Computed values

crystal	symmetry	case	functional	remark	result	measured
alpha-chromium	-	-1% (001) biaxial strain	PBEsol+DMFT	-	highest long-lived on-site d-electron moment in the paramagnetic (PM) phase 0.119 μB; largest unscreened (instantaneous) d-shell local moment 1.918 μB; quasiparticle mass enhancement 1/Z 1.230	-
TiCuAgF8	P3m1	at 12 GPa	BEEF-vdW	doubtful	average DOS within approximately ±0.4 eV of the Fermi level 0.519 states/eV per atom; highest spin moment of any atom 0.248 μB	-
AlCoNbNi	F$\bar{4}$3m, no. 216	-	revTPSS	doubtful: the cell isn't fully relaxed	incompressibility 199 GPa	-
Ba2LaTaO6	R-3	at 6 GPa	rSCAN	-	directional harmonic mean hole mass ⟨1/m$_{h}$*⟩⁻¹ 1.483 m0	-
AuS$_{3}$SrY	C2/m, no. 12	-	GGA-PBEsol	-	VRH shear modulus G 32.63 GPa; isotropic Young's modulus in the Voigt–Reuss–Hill (VRH) scheme 84.16 GPa; total energy with respect to the P21/m structure 27.78 meV/atom; Hill-averaged Poisson ratio 0.290; longitudinal sound velocity v$_{l}$ (polycrystalline) 4.349 km s⁻¹; polycrystalline transverse sound velocity 2.366 km s⁻¹	-
Sr2MgMoO6	P-1	-	PBE0	-	calculated minimum vertical band gap 4.344 eV; median optical transition energy 10.21 eV	optical gap 2.7 eV (at room temperature, from the onset of optical absorption)
CoPd$_{2}$Zn	P4mm, no. 99	-	mBEEF	-	cell volume per atom 13.5 A^3/atom	-
CeP$_{5}$	P2$_{1}$/m, no. 11	-	PBEsol+D4	-	net magnetization 0.00 μB/atom	-
LiScO$_{2}$ (lithium scandate)	R$\bar{3}$m, no. 166	-	SevenNet-l3i5 (machine-learned potential)	doubtful: the cell is unstable against strain in DFT	c$_{11}$ 209.3 GPa; c$_{12}$ 65.69 GPa; c$_{13}$ 30.08 GPa; c$_{33}$ 263.0 GPa; c$_{44}$ -18.58 GPa	-
AsBiK$_{6}$	P$\bar{6}$m2, no. 187	+0.5% (10$\bar{1}$0) biaxial strain	SCAN+rVV10	-	cell volume per atom 40.6 A^3/atom	-
C$_{2}$F$_{6}$S	P2$_{1}$/m, no. 11	-	DD-RSH-CAM	-	calculated bandgap 9.36 eV	-
RuGaH6	R-3	-	SevenNet-l3i5 (machine-learned potential)	doubtful: the cell is unstable against strain in DFT	VRH shear modulus G 8.91 GPa; isotropic Young's modulus in the Voigt–Reuss–Hill (VRH) scheme 20.74 GPa; c$_{11}$ 23.62 GPa; c$_{12}$ -1.22 GPa; c$_{13}$ 1.71 GPa; c$_{33}$ 47.44 GPa	-
Ag$_{3}$Al$_{2}$Co$_{2}$	C2/m, no. 12	-	v2-sregTM	-	average DOS within approximately ±0.2 eV of the Fermi level 0.575 states/eV per atom	-
C$_{8}$H$_{4}$Cl$_{2}$O$_{2}$	C2/c, no. 15	-	r²SCAN+D3(BJ)	-	density 1.744 g/cm³; mean distance to the closest neighbouring atom 1.261 angstrom; cell length a 16.79 angstrom; b 3.691 angstrom; lattice constant c 13.81 angstrom; conventional unit-cell parameter β 115.3 deg	-
AgBC$_{4}$N$_{4}$ (silver tetracyanoborate)	P$\bar{4}$3m, no. 215	uniaxial strain ε = -0.8% along [001]	HSE06	-	calculated minimum vertical band gap 6.153 eV; energy relative to the unstrained structure 0.032 meV/atom; stress along the uniaxial loading direction (positive for tension) -0.049 GPa	-
CuPdSn$_{6}$	P$\bar{1}$, no. 2	-	GGA-PBEsol	-	heat of formation -0.10 eV/atom	-
AlNb$_{2}$	I4/mmm, no. 139	-	r²SCAN	-	Debye temperature derived from elastic moduli 344.7 K	-
AgGe$_{2}$H$_{6}$K	Pm, no. 6	-	GGA-PBEsol	-	directional harmonic mean hole mass ⟨1/m$_{h}$*⟩⁻¹ 0.598 m0; VRH shear modulus G 3.97 GPa; isotropic Young's modulus in the Voigt–Reuss–Hill (VRH) scheme 10.38 GPa; Hill-averaged Poisson ratio 0.309; longitudinal sound velocity v$_{l}$ (polycrystalline) 2.223 km s⁻¹	-
CoPdRu$_{2}$	P4/mmm, no. 123	-	MACE-MPA-0 (machine-learned potential)	-	c$_{44}$ 158.5 GPa; Hill-averaged Poisson ratio 0.294; longitudinal sound velocity v$_{l}$ (polycrystalline) 6.111 km s⁻¹; polycrystalline transverse sound velocity 3.302 km s⁻¹; Debye temperature derived from elastic moduli 461.2 K	-
Al$_{3}$As$_{2}$GaP$_{2}$	Pm, no. 6	uniaxial strain ε = -3% along [010]	rev-vdW-DF2	-	calculated bandgap 1.23 eV	-
Cu$_{2}$GaInS$_{4}$	I$\bar{4}$2m, no. 121	-	GGA-PBEsol	without LO-TO splitting	highest Γ-point phonon frequency 356 1/cm	-
C12H8AgN5Se3	C2	-	rVV10	-	heat of formation 0.12 eV/atom	-
Br$_{6}$C$_{4}$	R$\bar{3}$m, no. 166	external pressure of 4.5 GPa	r²SCAN+D3(BJ)	-	directional harmonic mean hole mass ⟨1/m$_{h}$*⟩⁻¹ 0.912 m0	-
CCuNO	Cmcm, no. 63	-	HSE06	-	calculated bandgap 3.01 eV	-
Cd$_{7}$STe$_{6}$	I$\bar{4}$m2, no. 119	-	r²SCAN	-	heat of formation -0.58 eV/atom	-
La$_{2}$PdRh$_{2}$Si$_{3}$	Amm2, no. 38	-	PET-MAD-S 1.6 (machine-learned potential)	without LO-TO splitting	highest Γ-point phonon frequency 337 1/cm	-
YScGaN3	Imm2	-	r²SCAN+rVV10	-	electron effective mass 0.38 m0	-
As$_{2}$CuLaNaNi	P$\bar{6}$m2, no. 187	-1.6% (0001) biaxial strain	r²SCAN+SOC	-	average DOS within approximately ±0.4 eV of the Fermi level 0.455 states/eV per atom	-
C$_{5}$FeO$_{5}$	C2/c, no. 15	-1% (001) biaxial strain	HSE06+D3	-	calculated minimum vertical band gap 4.939 eV; energy relative to the unstrained structure 0.295 meV/atom; half-trace of the in-plane stress tensor (compression negative) -0.135 GPa	-
CsBaBi	P4/nmm	at 3 GPa	r²SCAN	-	directional harmonic mean hole mass ⟨1/m$_{h}$*⟩⁻¹ 0.674 m0; VRH shear modulus G 3.79 GPa; isotropic Young's modulus in the Voigt–Reuss–Hill (VRH) scheme 10.76 GPa; c$_{11}$ 30.84 GPa; c$_{12}$ 15.58 GPa	-
CoNi$_{2}$Pb	F$\bar{4}$3m, no. 216	-	MGGAC	-	net magnetization 0.55 μB/atom	-
tetragonal GeS2	I-42d	-	GGA-PBEsol	-	lowest Γ-point phonon frequency excluding acoustic modes (imaginary reported as negative) 90.65 1/cm; mean electronic dielectric constant ε$_{∞}$ 6.080; long-wavelength index of refraction (isotropic average) 2.466; Δn (n$_{e}$ − n$_{o}$) 0.058	GeS2 (amorphous): refractive index 2.2 (at 589 nm)